Calculated properties

Q: What does DFT-HSE06 give for SnZrBa2O6 [Fm-3m]?
A: The calculated band gap is 5.87 eV.
Experimentally, BaZr0.5Sn0.5O3 (alloy, Pm-3m) has a band gap of 4.2 eV (UV-vis diffuse reflectance at room temperature).

Q: What does HISS+SOC give for AuBa2As [Fm-3m] (on the lattice of Ba2AuSb)?
A: The wavenumber of the lowest-lying optical phonon at the Brillouin zone centre (negative if imaginary) is 43.33 cm⁻¹.

Task: estimate the AM05 result for HgCd2Se3 [Cc] (-1.5% biaxial strain in the (001) plane).
Answer: calculated band gap 0.00 eV

Q: What does DFT-HSE06 give for Ir2MoTa [I-4m2]?
A: The V/N is 15.2 A^3/atom.

Task: estimate the DFT-r2SCAN result for CdTlNaS2 [C2/m] (remark: without LO-TO splitting).
Answer: highest Γ-point phonon frequency 254 cm⁻¹

Task: estimate the MS0 result for CaLiCl3 [R3c].
Answer: formation energy -2.33 eV/atom

Q: What does MEAM (force field) give for Pt [Fm-3m] (+3% uniaxial strain along [111])?
A: The V/N is 15.2 A^3/atom.
As measured, unstrained Pt (Fm-3m) has a volume of 15.08 Å³/atom (diffraction).

Task: estimate the DFT-r2SCAN result for In2Ti6O [Fm-3m].
Answer: bulk modulus B0 135 GPa

Q: What does PET-OMAD-S (machine-learned potential) give for ScRhTe [F-43m]?
A: The Tr(κL)/3 at 300 K is 12.97 W m⁻¹ K⁻¹ and the average lattice thermal conductivity of the isotopically pure crystal at 300 K is 13.20 W m⁻¹ K⁻¹.

Q: What does DFT-r2SCAN give for SnKS3 [P-1]?
A: The wavenumber of the lowest-lying optical phonon at the Brillouin zone centre (negative if imaginary) is 59.92 cm⁻¹.

Q: What does MACE-MPA-0 (machine-learned potential) give for Sn8AgIn [C222] (remark: without LO-TO splitting)?
A: The highest Γ-point phonon frequency is 125 cm⁻¹.

Q: What does DFT-r2SCAN give for ScCo2Sn [Fm-3m]?
A: The formation energy is -0.37 eV/atom.